Simulation summary

LiHfAu₂ (space group #225), P = 2 GPa
functional: LAK
V/N: 17.8 Å³ per atom

KLaNbRuO6 (space group F-43m)
functional: DFT (r2SCAN)
remark: doubtful
net spin moment: 0.10 μB per atom

monoclinic ZrO₂ (space group #14), (100) in-plane biaxial strain of +1.6%
functional: DFT (PBE)
remark: doubtful
harmonic average of the effective mass of holes over crystal directions: 4.913 m_0

PtMn (space group #123)
functional: optB86b-vdW
remark: doubtful: the run may have ended in a false, metastable or unconverged electronic or spin state
V/N: 14.2 Å³ per atom
experiment: volume 14.66 Å³/atom (diffraction)

AgZn₃ (space group #187)
functional: LDA (VWN)
computed band-gap energy: 0.00 eV
experiment: Ag0.25Zn0.75 (alloy, P63/mmc): band gap 0 eV (a metal, no gap)

HgZnI₄, freestanding sheet
functional: DFT (PBE)
remark: doubtful: it relaxed to a cell whose proportions differ from the given one's by over 8%
computed smallest valence-to-conduction band gap at the same k-point: 2.079 eV

monoclinic In₂Ge₂O₇, under uniaxial strain of +0.8% in the [100] direction
functional: DFT (PBE)
computed smallest valence-to-conduction band gap at the same k-point: 1.825 eV
experiment: unstrained In2Ge2O7 (C2/m): band gap 4.43 eV

Co₂NiSi₆ (space group #139), (110) in-plane biaxial strain of +0.8%
functional: DFT (PBE)
V/N: 13.1 Å³ per atom

TaWCu6 (space group P4/mmm)
functional: PET-OMat-S (machine-learned potential)
second-order elastic constant C11: 283.8 GPa
second-order elastic constant C12: 31.41 GPa
second-order elastic constant C13: 129.7 GPa
second-order elastic constant C33: 294.1 GPa
second-order elastic constant C44: 76.76 GPa

spinel ZnIn₂O₄ (space group #227)
functional: DFT (PBE)
computed smallest valence-to-conduction band gap at the same k-point: 1.198 eV

CaCu5-type YNi₅
functional: SevenNet-l3i5 (machine-learned potential)
V/N: 13.6 Å³ per atom
experiment: volume 13.65 Å³/atom (diffraction)

Rb₂PbSnBr₆ (space group #123)
functional: PET-OMat-S (machine-learned potential)
V/N: 41.8 Å³ per atom